First-principles data

ZnSiN2 (zinc silicon nitride) (P3m1) by PBE0 -> calculated lowest direct bandgap 2.927 eV
MgZn3O4 (Cm) by HSE06@PBE -> calculated lowest direct bandgap 3.124 eV; vs expt.: MgZn3O4 (alloy, P63mc): band gap 3.83 eV (film, optical absorption)
Ga2In2SeTe5, sheet by HSE -> calculated lowest direct bandgap 0.968 eV
pyrite-type SnO2 (Pa-3), at 2 GPa by PBEsol+D3 -> calculated lowest direct bandgap 0.578 eV; vs expt.: SnO2 (P42/mnm) at ambient pressure: band gap 3.6 eV (bulk)
C1 Ge1 N2 O1 (P21), +2.25% shear, axes [100] and [010] by HSE06@PBE -> calculated lowest direct bandgap 5.742 eV
Ba2 O6 Sn1 Ti1 (P4/mmm) by HSE -> calculated lowest direct bandgap 3.500 eV
KNaMgF4 (I4mm), -3.6% biaxial strain in the (001) plane, other dimensions held by HSE06@PBE -> calculated lowest direct bandgap 8.926 eV
marcasite-type RuSb2 (Pnnm), +2.4% biaxial strain in the (001) plane by GGA-PBE (remark: doubtful: the gap is so narrow that the bands may be crossed or inverted) -> calculated lowest direct bandgap 0.507 eV; vs expt.: unstrained RuSb2 (orthorhombic marcasite-type, Pnnm): smallest direct gap 0.79 eV (single crystal, along c, infrared reflectivity)
ordered W0.5Mo0.5SeTe (P3m1) by HSE -> calculated lowest direct bandgap 1.430 eV
Ca1 F6 Sr2 (Immm), +3.6% isotropic strain within the (001) plane by r²SCAN0 -> calculated lowest direct bandgap 10.12 eV
ordered W0.5Mo0.5O3, sheet by HSE06@PBE -> calculated lowest direct bandgap 3.871 eV
ordered Ge2.5Si0.5N4 (Pm) by HSEsol -> calculated lowest direct bandgap 3.614 eV
ordered Sb2S0.5Te2.5 (Pm), -1.5% [001] uniaxial strain by PBE0 -> calculated lowest direct bandgap 0.990 eV
ordered AlAs0.5Sb0.5 (R3m), +1% biaxial strain in (0001), no Poisson relaxation by HSE06@PBE -> calculated lowest direct bandgap 0.994 eV
PbSrSn2O6 (P4/mmm) by B3LYP -> calculated lowest direct bandgap 3.738 eV
strontiofluorite (strontium fluoride) by GW (G0W0 from PBE) -> calculated lowest direct bandgap 10.38 eV
CsRbBi2F8 (P2/m), -1% biaxial strain in the (010) plane by r²SCAN+D4 -> calculated lowest direct bandgap 5.111 eV
ordered MgGe0.5Si0.5O3 (Cc) by GGA-PBE -> calculated lowest direct bandgap 3.598 eV
Bi5 Sb1 Se4 Te5 (P3m1) by HSE06@PBE -> calculated lowest direct bandgap 0.746 eV
ordered Ge0.5Si0.5O2 (C2/m) by HSE06@PBE -> calculated lowest direct bandgap 6.338 eV
AlP (aluminum phosphide) (F-43m), same cell size and shape as AlAs by DFT-LDA -> calculated lowest direct bandgap 2.149 eV; vs expt.: unstrained AlP (zincblende, F-43m): smallest direct gap 3.62 eV (300 K, excitonic gap, photoluminescence)
K3Cl2I (P-6m2) by HSE06@PBE -> calculated lowest direct bandgap 4.456 eV
ordered Ge1.5Si1.5N4 (R3), +0.75% isotropic strain within the (0001) plane by GGA-PBEsol -> calculated lowest direct bandgap 2.711 eV
HfZrTi2O8 (C222), -1.5% biaxial strain in the (001) plane by B3LYP -> calculated lowest direct bandgap 3.989 eV